Calculations on Sb3GaN2As2 (Amm2, no. 38) with PBEsol yield a formation energy of 0.3 eV/atom.
With HSE06, we obtain for A15 Nb3Te a formation energy of -0.3 eV/atom.
With HSE06, we obtain for ZnScMg2 (F-43m, no. 216) (remark: doubtful: it includes the strain energy of another functional's geometry) a formation energy of -0.1 eV/atom.
Calculations on GaAu2MgCa (I-4m2, no. 119) with BEEF-vdW yield a formation energy of -0.6 eV/atom.
With r2SCAN, we obtain for Fe2YSiP (I4mm, no. 107) (remark: without LO-TO splitting) a highest zone-center phonon of 433 cm-1.
Calculations on ordered Al0.5In0.5Se (Cm, no. 8) with PET-OMAD-S (machine-learned potential) yield a volume of 23 Å³/atom.
With PBEsol, we obtain for CuAgN2 (C2/m, no. 12) a density of states within about 0.2 eV of the Fermi level of 0.526 states/eV per atom, a mean Fermi velocity of 3.431 10⁵ m/s, a Drude plasma energy (mean over directions) of 4.312 eV and a resistivity times mean free path, ρλ (mean over directions) of 11.24 10⁻¹⁶ Ω m².
With AM05, we obtain for V2TiSi2C5 (P3m1, no. 156) (on the lattice of TiNb2Si2C5) a density of states within about 0.2 eV of the Fermi level of 0.538 states/eV per atom.
Calculations on ordered In0.6Al0.4As (R3m, no. 160) with HSE06 (remark: without LO-TO splitting) yield a highest zone-center phonon of 369 cm-1.
With MACE-MPA-0 (machine-learned potential), we obtain for Ge3N2O3 (Cmcm) a volume of 11 Å³/atom.
With r2SCAN, we obtain for CsBC (P6_3/mmc, no. 194) a volume of 15 Å³/atom.
With OFR2, we obtain for AgPdYMg (F-43m, no. 216) a formation energy of -0.5 eV/atom.
Calculations on SnK2Cl2I4 (C2/m, no. 12) with rev-vdW-DF2 yield a volume of 37 Å³/atom.
With r2SCAN, we obtain for SnCuNiMg (F-43m, no. 216) a resistivity at 300 K of 10 μΩ cm.
Calculations on rocksalt PbSe (-1% biaxial strain in the (110) plane) with r2SCAN+rVV10 yield an energy relative to the unstrained cell of 1.899 meV/atom and a mean in-plane stress, positive in tension of -1.065 GPa.
With HSE06, we obtain for Sr2CuCoSi2 (P-4m2) (remark: doubtful: it includes the strain energy of another functional's geometry) a formation energy of -0.3 eV/atom.
Calculations on Sn2As2Te5 (P-3m1, no. 164) with mTASK yield a calculated smallest direct gap of 0.280 eV.
With LDA, we obtain for HgCuSe2 (P3m1) (remark: doubtful: it includes the strain energy of another functional's geometry) a formation energy of -0.1 eV/atom.
Calculations on PdTe2 (Pa-3, no. 205) with SOGGA yield a volume of 23 Å³/atom. In experiments on PdTe2 (P-3m1), the volume is 23.90 Å³/atom (113 K, diffraction).
Calculations on ZnMgSeS (P1, no. 1) (-1.2% biaxial strain in the (001) plane) with r2SCAN yield a longest distance from S to its first shell of neighbours of 2.480 Å and a strain normal to the (001) plane of 1.083 %.
With PET-OMAD-S (machine-learned potential), we obtain for In3As2 (R-3m, no. 166) (remark: without LO-TO splitting) a highest zone-center phonon of 143 cm-1.
With HSE06, we obtain for Ga2Rh3Nb (P4/mmm, no. 123) (remark: without LO-TO splitting) a highest zone-center phonon of 248 cm-1.
Calculations on β-MnNi (+4.5% uniaxial strain along [111]) with AM05 yield a magnetic moment of 2.2 μB/atom.
Calculations on Be3Hg2ZnS6 (P3m1) with HSE06 yield a density of 5.071 g/cm³, a mean distance to the nearest neighbour of 2.216 Å, a lattice constant a of 3.700 Å, a lattice constant c of 18.95 Å and a mean distance from the Be site to its 4 nearest neighbours of 2.193 Å.
With r2SCAN-L, we obtain for BiInSbTe (P-1, no. 2) a density of states within about 0.4 eV of the Fermi level of 0.319 states/eV per atom.
Calculations on AgScS2 (P3m1, no. 156) with HSE06 yield an elastic constant C13 of 51.15 GPa, an elastic constant C33 of 120.0 GPa, an elastic constant C44 of 13.97 GPa, a Poisson's ratio (Hill average) of 0.351, a longitudinal speed of sound in a polycrystal of 4.883 km/s and a transverse speed of sound in a polycrystal of 2.341 km/s.
Calculations on Ba2IrZnO6 (Fm-3m) with AM05+U (remark: not the ground state) yield a density of states within about 0.2 eV of the Fermi level of 0.495 states/eV per atom, a spin polarisation near the Fermi level of 20.05 % and a largest spin moment on one atom of 1.116 μB.
Calculations on CsO3Cl (P2_1/m, no. 11) with PBE0-1/3 yield a calculated smallest direct gap of 9.024 eV.
Calculations on half-Heusler FeTaSb (F-43m, no. 216) (+2.4% biaxial strain in the (111) plane) with r2SCAN (remark: without LO-TO splitting) yield a highest zone-center phonon of 277 cm-1.
Calculations on V4NiPd (Cmmm) (-3% biaxial strain in the (001) plane) with HSE06 yield a volume of 13 Å³/atom.
With r2SCAN, we obtain for CuMg3Ca2 (R-3m, no. 166) a resistivity at 300 K of 12 μΩ cm.
With HSE06, we obtain for RhGeO4 (Cmmm) (+2% uniaxial strain along [010]) a density of states within about 0.2 eV of the Fermi level of 0.322 states/eV per atom, an energy relative to the unstrained cell of 6.499 meV/atom and a uniaxial stress, positive in tension of 10.47 GPa.